DFT results

DFT-PBEsol run on nickel(II) sulfide [Fm-3m], (110) slab, film 13.2 angstroms in thickness finished: D(E) averaged from about 0.2 eV below to about 0.2 eV above EF = 0.807 states/eV per atom
DFT-PBEsol run on InGa2As3 [Cm], Se substituting for As (next to 4 Ga), under +0.8% of biaxial strain in the (10-10) plane ({211} on the underlying cubic axes), 1 in 12 (remark: doubtful) finished: ΔE_sub = -0.01 eV
DFT-PBEsol run on rock salt scandium nitride [Fm-3m] finished: D(E) averaged from about 0.4 eV below to about 0.4 eV above EF = 0.041 states/eV per atom, G_Hill = 167.1 GPa, E_Hill = 397.9 GPa, elastic tensor component C11 = 429.6 GPa, elastic tensor component C12 = 106.5 GPa, elastic tensor component C44 = 171.0 GPa
DFT-PBEsol run on ordered Mn3In0.5Ga0.5C [Fm-3m] finished: lattice constant a = 7.621 Å
MACE-MPA-0 (machine-learned potential) run on ordered PdGe0.5Si0.5 [P21/m] finished: G_Hill = 49.84 GPa, E_Hill = 132.0 GPa
PBE+D3(BJ) run on VSnS4 [P2/m] finished: ΔEf = -0.64 eV atom⁻¹
MACE-MPA-0 (machine-learned potential) run on Al2Cu [P-3m1], neutral interstitial C, Al-rich limit, 27-atom supercell finished: formation energy = 0.88 eV
PW91 run on rutile titanium dioxide [P42/mnm], (001) slab, film 7.4 angstroms in thickness finished: ionization energy = 5.52 eV [observed: ionisation energy = 7.36 eV (single crystal, (001) face, photoelectron spectroscopy)]
rev-vdW-DF2 run on 3R-niobium diselenide, 2D slab, 2-layer finished: electron work function = 5.74 eV [observed: NbSe2 (P63/mmc): work function = 5.9 eV]
PET-OMAD-S (machine-learned potential) run on ordered Si0.5Ge0.5 [Pmma] finished: ΔEf = 0.01 eV atom⁻¹
DFT-r2SCAN run on LiC6 [P6/mmm], (10-10) surface, 14.9 Å film (remark: doubtful: it includes the strain energy of another functional's geometry) finished: surface formation energy = 4.06 J/m^2
DFT-PBE run on ordered Ta0.5Nb0.5C [P-6m2], (11-20) slab, film 7.3 angstroms in thickness finished: electron work function = 4.07 eV
DFT-PBEsol run on In2GaAs2Sb [Cm] finished: calculated energy gap = 0.00 eV
DFT-PBEsol run on TaNb3N4 [P-6m2], O substituting for N (next to 3 Nb and 3 Ta), 1 in 16 finished: D(E) averaged from about 0.4 eV below to about 0.4 eV above EF = 0.175 states/eV per atom
r²SCAN+D4 run on wurtzite gallium phosphide [P63mc], ε_biaxial = -0.75%, strain plane (0001) finished: calculated maximum gap around the Fermi energy = 1.726 eV, calculated highest occupied to lowest unoccupied eigenvalue gap = 1.726 eV [observed: GaP (P63mc): band gap = 2.19 eV (nanostructure, film, 10 K, photoluminescence excitation)]
PET-OMAD-S (machine-learned potential) run on RuIrSi2 [P4/mmm] finished: ΔEf = -0.55 eV atom⁻¹
DFT-PBE run on LaYNb2O8 [C2], substitutional H on the O site (site 4 of 4), 1-in-16 replacement finished: calculated maximum gap around the Fermi energy = 3.071 eV, calculated highest occupied to lowest unoccupied eigenvalue gap = 0.369 eV
DFT-r2SCAN run on cubic barium zirconate finished: lattice constant a = 4.206 Å [observed: a = 4.193 Å (cubic perovskite)]
PW91 run on ordered LaPd2Ga1.5Al1.5 [P6/mmm] (remark: doubtful: it includes the strain energy of another functional's geometry) finished: ΔEf = -0.80 eV atom⁻¹
revTPSS run on cubic boron nitride, (110) slab, film 5.1 angstroms in thickness finished: calculated Eg (direct) = 3.454 eV [observed: BN (hexagonal (h-BN), P63/mmc): smallest direct gap = 6.4 eV (film, 300 K, photocurrent spectroscopy)]
PBE+D3(BJ) run on ordered InSe0.75S0.25 [C2/m], 2D slab, 2-layer finished: ionization energy = 5.73 eV
r²SCAN+D3(BJ)-ATM run on Rh2O3(II)-type indium oxide, (010) slab, film 5.5 angstroms in thickness finished: electron affinity = 5.41 eV [observed: In2O3 (Ia-3): electron affinity = 4.5 eV]
DFT-PBEsol run on α-cristobalite silica [P41212], neutral interstitial Cu, O-rich limit, 24-atom supercell finished: formation energy = 4.11 eV
PBE0+D4 run on Mg3Zn2HgO6 [C2], (100) slab, film 4.9 angstroms in thickness finished: electron affinity = 3.51 eV